## Sn<sub>4</sub>PbSeTe<sub>4</sub> (space group I4mm), (100) biaxial strain, ε<sub>∥</sub> = +3%, ε<sub>⊥</sub> = 0
HSE06 hybrid DFT results
theoretical band gap: 0.45 eV

## SnTa<sub>4</sub>C<sub>2</sub>As (space group P-6m2)
DFT-LDA results
formation energy: -0.55 eV per atom

## Pt<sub>3</sub>SnZrSe<sub>10</sub> (space group P3m1)
r²SCAN+D3(BJ) results
DOS within ~0.4 eV of E<sub>F</sub>: 0.135 states/eV per atom

## CdLa<sub>2</sub>O<sub>2</sub> (space group I4/mmm), with the lattice vectors of La<sub>2</sub>ZnO<sub>2</sub>
r2SCAN meta-GGA results
minimum optical phonon frequency ω<sub>min</sub> at the Γ point (imaginary modes negative): 78.64 cm^-1

## Sn2O3 (space group P21/c)
ωB97X results
theoretical lowest direct bandgap: 6.940 eV

## Fe3MgSn2 (space group P6/mmm)
DFT (PBEsol) results
transverse elastic wave velocity in the polycrystal: 2.875 km s⁻¹
Debye temperature from elastic constants: 371.2 K

## CuH<sub>4</sub>WNS<sub>4</sub> (space group I-4)
HSE06+D3(BJ) results
formation energy: -0.50 eV per atom

## Zn<sub>4</sub>Ti<sub>3</sub>Hf (space group I4/mmm)
DFT (PBEsol) results
K<sub>0</sub>: 121 GPa

## Au<sub>4</sub>PdSr (space group Amm2)
PET-OMat-S (machine-learned potential) results
cell volume per atom: 21.2 A^3/atom

## Al<sub>4</sub>P<sub>3</sub>Sb (space group R3m), [0001] axis strained by +2.4%, remaining dimensions unchanged
HSE06 hybrid DFT results
theoretical band gap: 0.59 eV

## InGa3N4 (space group R3m), +2.25% shear strain between [1-100] and [11-20]
PBEsol0 results
theoretical band gap: 2.44 eV
experiment: In0.25Ga0.75N (alloy, wurtzite, P63mc): band gap = 2.71 eV (film, spectroscopic ellipsometry)

## La4Mg3Ga (space group R-3m)
r2SCAN meta-GGA results
cell volume per atom: 30.1 A^3/atom

## Mg3ZnO4 (space group P3m1), +1.5% biaxial strain in the (0001) plane, other dimensions held
HSE06 hybrid DFT results
theoretical lowest direct bandgap: 3.771 eV

## Ga<sub>2</sub>Mn<sub>2</sub>YC (space group P4/mmm), -1% [100] uniaxial strain
r2SCAN meta-GGA results
DOS within ~0.2 eV of E<sub>F</sub>: 0.360 states/eV per atom
spin polarisation in the vicinity of the Fermi level: 36.90 %
maximum atom-resolved spin moment: 2.846 μ_B
strain energy: 0.973 meV per atom
σ (uniaxial, tension positive): -2.106 GPa

## GeSiO<sub>3</sub> (space group R-3)
LC-ωPBE+SOC results
theoretical lowest direct bandgap: 10.30 eV

## La1 P2 Ti1 (space group R-3m)
r2SCAN meta-GGA results
formation energy: -1.43 eV per atom